Computed values

| formula | symmetry | case | functional | remark | result | experiment |
|---|---|---|---|---|---|---|
| Y3Sc4N7 | I4mm | - | revTPSS | - | computed ε(lowest unoccupied) − ε(highest occupied) 0.018 eV | - |
| BaAg2Bi2 | Cmme | Au substituting for Bi (5-fold site), 1 in 12 | r²SCAN | doubtful | density of states within about 0.4 eV of the Fermi energy 0.261 states/eV per atom | - |
| monoclinic K2 Se1 Sn1 Te1 | #11 | Bi dopant on a Te site (Bi_Te), 25% Bi doping | SOGGA | - | computed ε(lowest unoccupied) − ε(highest occupied) 0.000 eV | - |
| (112̄0)-oriented rhombohedral Ni1 S2 Te1 surface | #166 | 5.1 Å thick layer | r²SCAN-L | doubtful: it includes the strain energy of another functional's geometry | γ_surf 0.41 J/m^2 | - |
| trigonal Al1 Ga1 In4 N6 | #143 | - | HSE06 | - | computed maximum gap around the Fermi energy 1.500 eV; computed ε(lowest unoccupied) − ε(highest occupied) 1.500 eV | - |
| ErOs2Si2 | I4/mmm | - | r²SCAN | - | cell volume per atom 16.5 Å³/atom | volume 16.31 Å³/atom (diffraction) |
| (001)-oriented tetragonal Ni1 Si1 Zr1 surface | #139 | 12.9 Å thick layer | rMS-RPBEl | - | vacuum work function 2.68 eV | - |
| orthorhombic Al2 Ca1 Te4 | #66 | Bi dopant on a Te site (Bi_Te) (site 2 of 2), 1 out of 16 | optB86b-vdW | - | net magnetic moment of the simulation cell (spin only) 1 μB; maximum local spin moment 0.393 μB | - |